DFT results

## 2H-tungsten(IV) selenide
r2SCAN+D3(BJ) results
cell length a: 3.297 Å
lattice parameter c: 13.08 Å
ρ: 9.219 g/cm^3
average nearest-neighbour interatomic distance: 2.528 Å
min. NN distance for W: 2.528 Å
expt.: a = 3.286 Å (synchrotron powder XRD), density = 9.2 g/cm³